Calculated properties

Compound  Space group  Theory  Result  experimental value
WMoGe2Si2  No. 123  MACE-MPA-0 (machine-learned potential)  elastic constant C44 136.9 GPa; Poisson's ratio (Hill average) 0.197; longitudinal speed of sound in a polycrystal 6.660 km/s; transverse speed of sound in a polycrystal 4.091 km/s; elastic Debye temperature 550.8 K  -
Nb2MoCN2  No. 156  PET-MAD-S 1.6 (machine-learned potential)  elastic constant C44 183.2 GPa; Poisson's ratio (Hill average) 0.215; longitudinal speed of sound in a polycrystal 7.989 km/s; transverse speed of sound in a polycrystal 4.814 km/s; elastic Debye temperature 716.6 K  -
K4ZnP2  No. 166  PBEsol  elastic constant C44 5.19 GPa; Poisson's ratio (Hill average) 0.291; longitudinal speed of sound in a polycrystal 3.874 km/s; transverse speed of sound in a polycrystal 2.103 km/s; elastic Debye temperature 217.1 K  -
Li2AuGa  No. 216  LDA  elastic constant C44 63.00 GPa; Poisson's ratio (Hill average) 0.313  -
fcc Ca  Fm-3m  PBEsol  elastic constant C44 13.92 GPa; Drude plasma energy (mean over directions) 4.133 eV; resistivity times mean free path, ρλ (mean over directions) 11.70 10⁻¹⁶ Ω m²; Poisson's ratio (Hill average) 0.302; longitudinal speed of sound in a polycrystal 4.198 km/s; transverse speed of sound in a polycrystal 2.237 km/s  C44 16.3 GPa (fcc, single crystal, 295 K), Poisson's ratio 0.305, longitudinal speed of sound 4180 m/s (α (Cu type, fcc)), transverse speed of sound 2.49 km/s
TaVW2  No. 123  MACE-MPA-0 (machine-learned potential)  elastic constant C44 72.84 GPa; Poisson's ratio (Hill average) 0.356; longitudinal speed of sound in a polycrystal 5.091 km/s; transverse speed of sound in a polycrystal 2.405 km/s; elastic Debye temperature 319.8 K  -
GaAl2PN2  No. 156  PET-OMAD-S (machine-learned potential)  elastic constant C44 62.57 GPa; Poisson's ratio (Hill average) 0.289; Vickers hardness (empirical estimate) 9.754 GPa; longitudinal speed of sound in a polycrystal 7.653 km/s; transverse speed of sound in a polycrystal 4.168 km/s; elastic Debye temperature 580.0 K  -
InAl2N3  No. 156  PET-OMAD-S (machine-learned potential)  elastic constant C44 69.16 GPa; Poisson's ratio (Hill average) 0.290; Vickers hardness (empirical estimate) 12.54 GPa; longitudinal speed of sound in a polycrystal 7.620 km/s; transverse speed of sound in a polycrystal 4.147 km/s; elastic Debye temperature 600.2 K  -
ZrTaN2  No. 187  PET-OMat-S (machine-learned potential)  elastic constant C44 126.4 GPa; Poisson's ratio (Hill average) 0.278; longitudinal speed of sound in a polycrystal 6.714 km/s; transverse speed of sound in a polycrystal 3.724 km/s; elastic Debye temperature 550.0 K  -
Ir2RhPt  No. 139  SevenNet-l3i5 (machine-learned potential)  elastic constant C44 127.7 GPa; Poisson's ratio (Hill average) 0.353; longitudinal speed of sound in a polycrystal 4.729 km/s; transverse speed of sound in a polycrystal 2.254 km/s; elastic Debye temperature 307.7 K  -
KMgSb  P4/nmm  PET-OMAD-S (machine-learned potential)  elastic constant C44 11.34 GPa; Poisson's ratio (Hill average) 0.240; longitudinal speed of sound in a polycrystal 3.580 km/s; transverse speed of sound in a polycrystal 2.093 km/s; elastic Debye temperature 219.8 K  -
NbZrRuC  No. 187  PET-MAD-S 1.6 (machine-learned potential)  elastic constant C44 35.16 GPa; Poisson's ratio (Hill average) 0.345; longitudinal speed of sound in a polycrystal 6.040 km/s; transverse speed of sound in a polycrystal 2.937 km/s; elastic Debye temperature 401.2 K  -
Mo3Ag  No. 221  r2SCAN  elastic constant C44 157.8 GPa; Drude plasma energy (mean over directions) 6.754 eV; resistivity times mean free path, ρλ (mean over directions) 7.801 10⁻¹⁶ Ω m²; Poisson's ratio (Hill average) 0.328; longitudinal speed of sound in a polycrystal 5.835 km/s; transverse speed of sound in a polycrystal 2.950 km/s  -
LiAu2Al  No. 225  PBEsol  elastic constant C44 66.44 GPa; Poisson's ratio (Hill average) 0.348; longitudinal speed of sound in a polycrystal 3.735 km/s; transverse speed of sound in a polycrystal 1.804 km/s; elastic Debye temperature 245.3 K  -
HgZnSSe  No. 156  PET-OMAD-S (machine-learned potential)  elastic constant C44 19.12 GPa; Poisson's ratio (Hill average) 0.342; longitudinal speed of sound in a polycrystal 3.601 km/s; transverse speed of sound in a polycrystal 1.766 km/s; elastic Debye temperature 205.7 K  -
SrCu2Se2  No. 139  PET-OMAD-S (machine-learned potential)  elastic constant C44 16.36 GPa; Poisson's ratio (Hill average) 0.328; longitudinal speed of sound in a polycrystal 3.851 km/s; transverse speed of sound in a polycrystal 1.948 km/s; elastic Debye temperature 242.0 K  -
CaAuSb  P63/mmc  PBEsol  elastic constant C44 19.78 GPa; Poisson's ratio (Hill average) 0.292; longitudinal speed of sound in a polycrystal 3.484 km/s; transverse speed of sound in a polycrystal 1.889 km/s; elastic Debye temperature 215.2 K  -
BaAlSiH  No. 156  PET-OMAD-S (machine-learned potential)  elastic constant C44 41.22 GPa; Poisson's ratio (Hill average) 0.200; longitudinal speed of sound in a polycrystal 4.998 km/s; transverse speed of sound in a polycrystal 3.059 km/s; elastic Debye temperature 368.3 K  -
HfTaVC2  No. 160  PET-OMAD-S (machine-learned potential)  elastic constant C44 124.0 GPa; Poisson's ratio (Hill average) 0.239; longitudinal speed of sound in a polycrystal 5.684 km/s; transverse speed of sound in a polycrystal 3.330 km/s; elastic Debye temperature 476.9 K  -
Ti3Mo3Al2  R32  EAM (force field)  elastic constant C44 76.31 GPa; Poisson's ratio (Hill average) 0.326; longitudinal speed of sound in a polycrystal 6.155 km/s; transverse speed of sound in a polycrystal 3.129 km/s; elastic Debye temperature 404.4 K  -
fluorite-type LaH2  -  r2SCAN  elastic constant C44 51.51 GPa; Drude plasma energy (mean over directions) 3.966 eV; resistivity times mean free path, ρλ (mean over directions) 17.41 10⁻¹⁶ Ω m²; Poisson's ratio (Hill average) 0.258; longitudinal speed of sound in a polycrystal 4.694 km/s; transverse speed of sound in a polycrystal 2.680 km/s  LaH2 (Fm-3m): plasma energy 3.88 eV (film, ellipsometry)
Ta3NbC2  P3m1  PET-OMat-S (machine-learned potential)  elastic constant C44 84.00 GPa; Poisson's ratio (Hill average) 0.296; longitudinal speed of sound in a polycrystal 5.329 km/s; transverse speed of sound in a polycrystal 2.871 km/s; elastic Debye temperature 395.5 K  -
KCdBi  No. 129  PET-OMAD-S (machine-learned potential)  elastic constant C44 9.47 GPa; Poisson's ratio (Hill average) 0.263; longitudinal speed of sound in a polycrystal 2.426 km/s; transverse speed of sound in a polycrystal 1.376 km/s; elastic Debye temperature 142.2 K  -
delafossite CuAlO2  No. 166  SevenNet-l3i5 (machine-learned potential)  elastic constant C44 33.54 GPa; Poisson's ratio (Hill average) 0.315; longitudinal speed of sound in a polycrystal 7.340 km/s; transverse speed of sound in a polycrystal 3.812 km/s; elastic Debye temperature 585.2 K  -
fluorite-type AuGa2  -  r2SCAN  elastic constant C44 26.25 GPa; Drude plasma energy (mean over directions) 7.727 eV; resistivity times mean free path, ρλ (mean over directions) 10.51 10⁻¹⁶ Ω m²; Poisson's ratio (Hill average) 0.399; longitudinal speed of sound in a polycrystal 3.345 km/s; transverse speed of sound in a polycrystal 1.370 km/s  -
B2 TaMo  -  LDA  elastic constant C44 75.40 GPa; Poisson's ratio (Hill average) 0.338; longitudinal speed of sound in a polycrystal 5.148 km/s; transverse speed of sound in a polycrystal 2.550 km/s; elastic Debye temperature 338.6 K  -
Cu  -  PBEsol  elastic constant C44 94.63 GPa; Poisson's ratio (Hill average) 0.342; longitudinal speed of sound in a polycrystal 5.196 km/s; transverse speed of sound in a polycrystal 2.544 km/s; elastic Debye temperature 379.2 K  C44 75.4 GPa (single crystal, 298 K, adiabatic), Poisson's ratio 0.35 (298 K), longitudinal speed of sound 5 km/s (298 K), transverse speed of sound 2300 m/s (298 K), Debye temperature 315 K (fcc, mean value)
InBSb2  No. 115  PET-OMAD-S (machine-learned potential)  elastic constant C44 42.13 GPa; Poisson's ratio (Hill average) 0.310; Vickers hardness (empirical estimate) 4.076 GPa; longitudinal speed of sound in a polycrystal 4.015 km/s; transverse speed of sound in a polycrystal 2.108 km/s; elastic Debye temperature 239.3 K  -
face-centered cubic Ba  -  PBE  elastic constant C44 9.76 GPa  -
Ca2PBr  No. 166  PET-OMat-S (machine-learned potential)  elastic constant C44 16.29 GPa; Poisson's ratio (Hill average) 0.244; longitudinal speed of sound in a polycrystal 4.607 km/s; transverse speed of sound in a polycrystal 2.679 km/s; elastic Debye temperature 293.1 K  -
GaAlN2  No. 166  PET-MAD-S 1.6 (machine-learned potential)  elastic constant C44 147.1 GPa; Poisson's ratio (Hill average) 0.223; longitudinal speed of sound in a polycrystal 9.086 km/s; transverse speed of sound in a polycrystal 5.428 km/s; elastic Debye temperature 866.2 K  -
NaZnAs  P4/nmm  PET-OMAD-S (machine-learned potential)  elastic constant C44 21.23 GPa; highest zone-centre vibration of the computed cell 223.1 cm⁻¹; Poisson's ratio (Hill average) 0.261; longitudinal speed of sound in a polycrystal 3.934 km/s; transverse speed of sound in a polycrystal 2.237 km/s; elastic Debye temperature 272.8 K  -